Simulation summary

MACE-MPA-0 (machine-learned potential) run on HfTi2SiO8 (C2/m, #12), (001) biaxial strain, ε = +2% finished: volume per atom = 10.6 Å³ per atom
PBE run on InAu2Sb (P-6m2, #187) finished: volume per atom = 23.7 Å³ per atom
MACE-MPA-0 (machine-learned potential) run on B2 RuAl (Pm-3m, #221), (001) biaxial strain, ε = +1% finished: volume per atom = 13.8 Å³ per atom [observed: unstrained RuAl (Pm-3m): volume 13.39 Å³/atom (diffraction)]
PBEsol run on Te5Se7 (P1, #1), (001) biaxial strain, ε = -2% finished: volume per atom = 26.9 Å³ per atom